Simulation summary

Compound, Symmetry, Case, Method, Bulk resistivity at room temperature [μΩ cm], measured
AuGe₂, #15, -, DFT (PBEsol), 16, -
B2 RuAl, Pm-3m, +1% biaxial strain in the (110) plane, r2SCAN meta-GGA, 7, "unstrained RuAl (Pm-3m): resistivity = 14.3 μΩ cm (polycrystal, 300 K, van der Pauw)"
PdCu₂, #139, -, DFT (PBEsol), 2, -
Hf₂V₂W₃, #166, lattice parameters set to Ti₂V₂W₃ values, r2SCAN meta-GGA, 30, -
Ir₂AuZn₄, #65, -, DFT (PBEsol), 7, -
SrYZn₂Ga₂, #164, -, DFT (PBEsol), 29, -
TaHfV2N4, Pmm2, on the lattice of TaNbV2N4, r2SCAN meta-GGA, 45, -
TaHfSi, #69, lattice parameters set to TaNbSi values, DFT (PBEsol), 22, -
RuPt2Au, P4/mmm, -, DFT (PBEsol), 13, -
NiTeSe, P3m1, -, r2SCAN meta-GGA, 24, -
LaNiCu₂, #160, -, r2SCAN meta-GGA, 26, -
Sc₆Ga₂N, #225, -, r2SCAN meta-GGA, 75, -